Computed values

ordered Mg<sub>0.5</sub>Zn<sub>0.5</sub>O in No. 65, +0.75% biaxial strain parallel to (001); r2SCAN; volume 12.4 Å³ per atom
ordered K<sub>2</sub>S<sub>0.5</sub>Se<sub>0.5</sub> in No. 123; PET-OMat-S (machine-learned potential); volume 36.8 Å³ per atom
SnCuAu<sub>2</sub> in No. 6; PBEsol; volume 17.9 Å³ per atom
AlInZnS<sub>4</sub> in No. 82, +3% biaxial strain parallel to (100); r2SCAN; volume 23.3 Å³ per atom
Zn<sub>2</sub>CuMo in No. 123; HISS; volume 13.6 Å³ per atom
AuGeAs<sub>2</sub> in No. 12, -0.75% biaxial strain parallel to (010); HSE06; volume 20.0 Å³ per atom
ZnAlBO4 in I-4, at 4 GPa; PBEsol; volume 9.9 Å³ per atom
RuFeSi<sub>8</sub> in No. 65; PBEsol; volume 14.7 Å³ per atom
galena (PbS) in No. 225; rVV10; volume 27.5 Å³ per atom [experiment: volume = 25.98 Å³/atom (200 K, diffraction)]
Ag<sub>2</sub>Zn<sub>3</sub>Sr in No. 191; OFR2; volume 19.2 Å³ per atom
LaSrPSe in No. 160; MS2; volume 29.3 Å³ per atom
Ba2Mg2Al in C2/m; r2SCAN; volume 35.6 Å³ per atom